Calculated properties

Compound	Symmetry	Case	expt.	Functional	Remark	Result
BaZrTi2O7	C2	-	-	GGA-PBEsol	-	calculated smallest direct gap 3.832 eV
CdSc2Zr	P4/mmm	+2.25% biaxial strain in the (001) plane, other dimensions held	-	HSE	-	calculated band gap 0.00 eV
Ta3Y2S6	R32	-	-	GGA-PBEsol	-	volume 18.3 Å³ per atom
trigonal AlSi2Y	P-3m1	-	-	DFT-LDA	-	formation energy -0.51 eV per atom
monoclinic CaCs2O4Sn	P2/m	-	-	DD-RSH-CAM	-	calculated band gap 4.77 eV
Rh2CoPb	I4/mmm	-	-	GGA-PBEsol	-	elastic constant C12 164.6 GPa; elastic constant C13 174.7 GPa; elastic constant C33 262.4 GPa; elastic constant C44 87.33 GPa; largest spin moment on one atom 1.756 μB; Poisson's ratio (Hill average) 0.360
36H-CSi	P3m1	biaxially strained by -1.5% in the (0001) plane	-	CHGNet 0.3.0 (machine-learned potential)	-	energy relative to the unstrained cell 4.674 meV/atom; mean in-plane stress, positive in tension -5.480 GPa
orthorhombic CCsN	Pmmn	-	-	vdW-DF3-opt1	-	elastic Debye temperature 111.0 K
beta-PbO	Pbcm	+2% uniaxial strain along [010]	-	r²SCAN	-	median energy of the optical transitions 5.227 eV
tetragonal Ag2AsInSe4	I-4	-	-	MS2	doubtful: it includes the strain energy of another functional's geometry	formation energy -0.10 eV per atom
C6Cl4O2	P21/c	at 3 GPa	C6Cl4O2 (P21/c) at ambient pressure: volume 16.71 Å³/atom (123 K, diffraction)	rVV10	-	volume 14.4 Å³ per atom
triclinic C8H16N2O8S2	P-1	P = 4 GPa	C8H16N2O8S2 (P-1) at ambient pressure: volume 9.32 Å³/atom (295 K, diffraction)	SevenNet-0+D3(BJ) (machine-learned potential)	doubtful: it relaxed to a cell whose proportions differ from the given one's by over 8%	volume 7.7 Å³ per atom
hexagonal CaLuMg6	P-6m2	-	-	GGA-PBEsol	-	formation energy -0.03 eV per atom
monoclinic AuO2P	Pm	-	-	rev-vdW-DF2	-	lowest optical phonon at the zone centre (negative if imaginary) 124.6 cm⁻¹
thortveitite-type As2Mg2O7	-	under uniaxial strain of -1% in the [010] direction	-	PBEsol0	-	calculated smallest direct gap 6.069 eV; median energy of the optical transitions 13.36 eV
orthorhombic La4O8Pd	Cmmm	-	-	GGA-PBEsol	-	formation energy -2.73 eV per atom
In6N3PAs2	P3m1	P3m1 order with 0% unlike pairs	-	PET-MAD-S 1.6 (machine-learned potential)	-	volume 20.9 Å³ per atom
Fe4CoIn2	R-3m	-	-	GGA-PBEsol	doubtful	density 9.089 g/cm³
tetragonal Mn8Pt	I4/mmm	-	-	r²SCAN	-	volume 11.0 Å³ per atom
Cu2AlGaO4	P-6m2	-	CuAl0.5Ga0.5O2 (alloy, R-3m): band gap 2.84 eV (optical absorption)	BEEF-vdW	-	calculated band gap 1.15 eV
Sr2ZrTiO6	P4/mmm	-	-	GGA-PBEsol	-	onset of strong absorption (10 per μm) 3.156 eV; reflectance at 589 nm 18.87 %; refractive index at 589 nm 2.536; extinction coefficient at 589 nm 0.005; refractive index at 193 nm 2.419; extinction coefficient at 193 nm 1.284
NbSn2	I4/mmm	-	NbSn2 (Fddd): volume 22.12 Å³/atom (diffraction)	r²SCAN	-	volume 20.7 Å³ per atom
C18H4F4N4Se4	P-1	on the lattice of C18H4F4N4S4	-	HSE06+D3	-	calculated smallest direct gap 2.154 eV; hole mass (harmonic mean over directions) 2.061 m_e
Cs4CrGeBr12	R-3m	-3% uniaxial strain along [0001]	-	GGA-PBEsol	-	net magnetic moment 0.12 μB per atom
tetragonal In5Mn4Ni	P4/mmm	-	-	DFT-LDA	-	density of states within about 0.2 eV of the Fermi level 0.779 states/eV per atom; spin polarisation near the Fermi level -36.81 %; largest spin moment on one atom 3.169 μB
cubic CePt	Pm-3m	-	-	GGA-PBEsol	without LO-TO splitting	highest zone-center phonon frequency 101 cm⁻¹
orthorhombic BiMoN3	Ama2	under uniaxial strain of -1% in the [100] direction	-	r²SCAN	-	volume 15.6 Å³ per atom
W4Ru2CoCu	Amm2	-	-	r²SCAN	-	longest distance from Ru to its first shell of neighbours 2.749 Å
tetragonal Si3Sn5	P-4m2	-	-	MACE-MPA-0 (machine-learned potential)	without LO-TO splitting	highest zone-center phonon frequency 335 cm⁻¹
ZrPtSi	Pnma	-1% uniaxial strain along [001]	unstrained ZrPtSi (Pnma): volume 16.17 Å³/atom (295 K, diffraction)	r²SCAN	-	volume 16.3 Å³ per atom
orthorhombic Cu2S2Se2SiZn	Fmm2	P = 4 GPa	-	r²SCAN	-	hole mass (harmonic mean over directions) 0.471 m_e
trigonal Cl6Mg2Pb	P-31m	-	-	HSE	-	lattice constant a 6.496 Å; lattice constant c 6.255 Å; density 3.403 g/cm³; mean distance to the nearest neighbour 2.551 Å; shortest distance from Mg to its first shell of neighbours 2.504 Å; longest distance from Mg to its first shell of neighbours 2.504 Å